Simulation summary

| Crystal | Symmetry | Case | Functional | Remark | Result | expt. |
|---|---|---|---|---|---|---|
| MgCd2Al | Cmcm | - | SG4 | doubtful: the k-mesh, or the interpolation on it, may be too coarse | density of states within about 0.4 eV of the Fermi level 0.343 states/eV per atom | - |
| cubic IrSn2 | Fm-3m, cubic | - | DFT-LDA | - | density of states within about 0.4 eV of the Fermi level 0.420 states/eV per atom | - |
| monoclinic Y2Ni2Cu2ZnCd | Pm, monoclinic | 1 + 1 superlattice | TASK | - | density of states within about 0.4 eV of the Fermi level 0.515 states/eV per atom | - |
| orthorhombic ordered Mo0.5W0.5Cr5 | Pmma, orthorhombic | 2 + 2 superlattice | DFT (PBEsol) | - | density of states within about 0.4 eV of the Fermi level 0.776 states/eV per atom | - |
| ZrWSe4 | R3m | 2 + 2 superlattice | r²SCAN+rVV10 | - | density of states within about 0.4 eV of the Fermi level 0.241 states/eV per atom; shear modulus (Hill average) 24.62 GPa; Young's modulus (Hill average) 62.29 GPa; elastic constant C11 146.8 GPa; elastic constant C12 56.13 GPa; elastic constant C13 9.64 GPa | - |
| monoclinic VFe2NiPt | P2/c, monoclinic | 2 + 2 superlattice | DFT (PBEsol) | doubtful | density of states within about 0.4 eV of the Fermi level 1.108 states/eV per atom; spin polarisation near the Fermi level -25.25 %; largest spin moment on one atom 2.486 μB | - |
| MnNiSeS | Pmm2 | 1 + 1 superlattice | rev-vdW-DF2 | - | density of states within about 0.4 eV of the Fermi level 0.701 states/eV per atom | - |
| orthorhombic Ti6GeSb | Amm2, orthorhombic | 1 + 1 superlattice | SCAN | - | density of states within about 0.4 eV of the Fermi level 0.932 states/eV per atom | - |
| hcp Sn | - | - | DFT-LDA | - | density of states within about 0.4 eV of the Fermi level 0.518 states/eV per atom | - |
| MnCoSi | P63/mmc | - | r2SCAN meta-GGA | - | density of states within about 0.4 eV of the Fermi level 0.537 states/eV per atom; spin polarisation near the Fermi level -16.41 %; largest spin moment on one atom 3.405 μB | MnCoSi (TiNiSi type, Pnma): ordered moment 3 μB (for Mn, approximate) |
| tetragonal PdNi3Ge2 | P4mm, tetragonal | - | r2SCAN meta-GGA | - | density of states within about 0.4 eV of the Fermi level 0.258 states/eV per atom | - |
| orthorhombic AgSbTe | Pnma, orthorhombic | - | DFT (PBEsol) | - | density of states within about 0.4 eV of the Fermi level 0.157 states/eV per atom | - |
| orthorhombic BaPt2CuAgAu | Cccm, orthorhombic | 1 + 1 superlattice | r²SCAN+rVV10 | - | density of states within about 0.4 eV of the Fermi level 0.353 states/eV per atom | - |
| TiMoS2Se2 | P3m1 | - | rVV10 | - | density of states within about 0.4 eV of the Fermi level 0.328 states/eV per atom | - |
| hexagonal MoP | - | - | SCAN | - | density of states within about 0.4 eV of the Fermi level 0.374 states/eV per atom | - |
| orthorhombic TiWSi2O8 | Pmm2, orthorhombic | 2 + 2 superlattice | MS1 | - | density of states within about 0.4 eV of the Fermi level 0.245 states/eV per atom; spin polarisation near the Fermi level 34.23 %; largest spin moment on one atom 0.619 μB | - |
| tetragonal TaRu | P4/nmm, tetragonal | - | revTPSS | - | density of states within about 0.4 eV of the Fermi level 0.860 states/eV per atom | - |
| tetragonal VCoGe2 | P4/nmm, tetragonal | - | HSE06 hybrid DFT | - | density of states within about 0.4 eV of the Fermi level 0.420 states/eV per atom | - |
| L10 CoNi | - | 1 + 1 superlattice | r2SCAN meta-GGA | - | density of states within about 0.4 eV of the Fermi level 0.799 states/eV per atom; spin polarisation near the Fermi level -68.52 %; largest spin moment on one atom 1.964 μB | CoNi (alloy, Fm-3m): ordered moment 1.8 μB (for Co, neutron diffuse scattering) |
| hexagonal V2InC | P63/mmc, hexagonal | - | DFT (PBEsol) | - | density of states within about 0.4 eV of the Fermi level 0.664 states/eV per atom | - |
| hexagonal YRh | P63/mmc, hexagonal | - | rev-vdW-DF2 | - | density of states within about 0.4 eV of the Fermi level 0.426 states/eV per atom | - |
| orthorhombic Ni3HgAlGa | Pmmm, orthorhombic | 1 + 1 superlattice | DFT-LDA | - | density of states within about 0.4 eV of the Fermi level 0.476 states/eV per atom | - |
| Nb2V2Pt | P2/m | 1 + 1 superlattice | WC | - | density of states within about 0.4 eV of the Fermi level 1.167 states/eV per atom | - |
| Li2AuSb | F-43m | - | r2SCAN meta-GGA | - | density of states within about 0.4 eV of the Fermi level 0.070 states/eV per atom | - |